| Compound | Symmetry | System | Method | Remark | Theoretical electronic band gap [eV] | experimental value |
|---|---|---|---|---|---|---|
| TaPt2 | Cmcm | +3% shear strain between [001] and [100] | r2SCAN+rVV10 | - | 0.00 | - |
| SrS2 (strontium sulfide) | #71 | - | PBE0-1/3 | - | 3.05 | SrS2 (C2/c): band gap = 2.47 eV (nanostructure, diffuse reflectance) |
| ordered Sr0.5Ca0.5I0.25Br1.75 | #8 | - | DD-r2SCANH | - | 6.87 | - |
| La3CSb | Pm-3m | - | HISS+SOC | - | 0.00 | - |
| t-ZrO2 | - | +3% uniaxial strain along [100], other dimensions held | HSE12 | - | 5.95 | unstrained ZrO2 (tetragonal, P42/nmc): band gap = 5.8 eV |
| zincblende InP | - | +2% biaxial strain in the (110) plane, other dimensions held | DFT (LDA) | - | 0.21 | unstrained InP (F-43m): band gap = 1.34 eV (298 K) |
| NaFeSe2 (sodium iron selenide) | #119 | - | DFT-PBEsol | not the ground state | 0.00 | - |
| GaBNP | P3m1 | -3.6% biaxial strain in the (0001) plane | PBE0@PBE | - | 2.02 | - |
| Zr2Sn intermetallic | #140 | - | TM | - | 0.00 | - |
| ZrGeO4 | #88 | +1.5% biaxial strain in the (001) plane | DSH | - | 6.78 | - |
| KAuGe2 (potassium gold germanide) | #123 | - | DFT-HSE06 | - | 0.78 | - |
| MnCr2S4 (manganese chromium sulfide) | #2 | - | DFT-PBEsol | doubtful: the gap is so narrow that the bands may be crossed or inverted | 0.07 | - |
| Ga3Al2N2As3 | #160 | - | DFT-r2SCAN | - | 0.00 | - |
| CuNb2Sb3 | P-4m2 | -1.5% uniaxial strain along [001] | DFT-HSE06 | - | 0.00 | - |
| InGa3P2As2 | R3m | +2.25% shear strain between [0001] and [1-100] | r2SCAN+rVV10 | - | 0.56 | - |
| ZrSn2SSe5 | #156 | - | DFT-HSE06 | - | 0.96 | - |
| HfZrV10 | C2/m | +1.6% biaxial strain in the (001) plane, other dimensions held | r2SCAN+SOC | - | 0.00 | - |
| La3AsO6 | #148 | - | DFT-r2SCAN | - | 2.92 | - |
| HfO2 (hafnium oxide) | #29 | - | DFT-HSE06 | - | 6.01 | HfO2 (P21/c): band gap = 5.9 eV |
| YScV2O8 | I-4 | +1.5% biaxial strain in the (001) plane, other dimensions held | DD-r2SCANH | - | 4.61 | - |
| Na2Bi2O2SSe | #99 | - | DFT (LDA) | - | 0.87 | - |
| LaAu4Zn | F-43m | on the lattice of LaPt4Zn | BLYP | - | 0.00 | - |
| Hf2CrAuC (hafnium chromium gold carbide) | #123 | at 4 GPa | DFT-HSE06 | - | 0.00 | - |
| γ-CuBr | F-43m | at 1.5 GPa | DFT-HSE06 | - | 2.16 | CuBr (γ, F-43m) at ambient pressure: band gap = 2.91 eV (298 K, direct) |